Ba₄VTaO₈ (C2/m) | PBE+U | V/N: 16.2 Å³/atom
CuMnO₂ (P1̄), +3% uniaxial strain along [001], other dimensions held | SevenNet-0 (machine-learned potential) | E_strain: 9.832 meV per atom | uniaxial stress σ (positive in tension): 8.788 GPa
infinite-layer CaCoO₂ (P4/mmm) | BLYP+U | density of states at the Fermi level: 0.293 states/eV per atom | mean Fermi speed: 4.077 10⁵ m/s | near-EF spin polarization: -64.21 % | largest on-site spin moment: 2.385 μ_B
Mn₂BiAsO₆ (Cmc2₁) | PBE+U | formation energy per atom: -1.89 eV/atom
CuPt-type InAlP₂, at 2 GPa | HSE06@PBE | theoretical Eg: 2.01 eV; vs experiment: In0.5Al0.5P (zincblende random alloy, F-43m): smallest direct gap 2.6 eV (film, low-temperature optical absorption)
In₂GaAlO₆ (R3), +2.4% uniaxial strain along [1-100], other dimensions held | MACE-MPA-0 (machine-learned potential) | E_strain: 6.040 meV per atom | uniaxial stress σ (positive in tension): 7.140 GPa
orthorhombic perovskite SrNbO₃ | GGA-PBE | V/N: 13.3 Å³/atom; vs experiment: volume 13.07 Å³/atom (diffraction)
Pb6HgZnSe8 (P2/m), -2.4% biaxial strain in the (001) plane | GGA-PBE | distance from Hg to its farthest first-shell neighbor: 2.563 angstrom | perpendicular strain ε⊥ along the (001) normal: 1.472 %
AlB₃N₄ (Amm2), at 0.5 GPa | GFN1-xTB (tight binding) (remark: doubtful: it relaxed to a cell whose proportions differ from the given one's by over 8%) | me*: 1.28 m_0
Ta₂O₅ (Cmmm) | GGA-PBE (remark: without LO-TO splitting) | highest optical phonon frequency at Γ: 827 cm⁻¹
Ti2ZrCN2 (I4/mmm), -3% biaxial strain in the (110) plane | r²SCAN | theoretical Eg: 0.00 eV
Cu₂AsCl (P3m1), +2% biaxial strain in the (0001) plane | MACE-MPA-0 (machine-learned potential) | V/N: 18.1 Å³/atom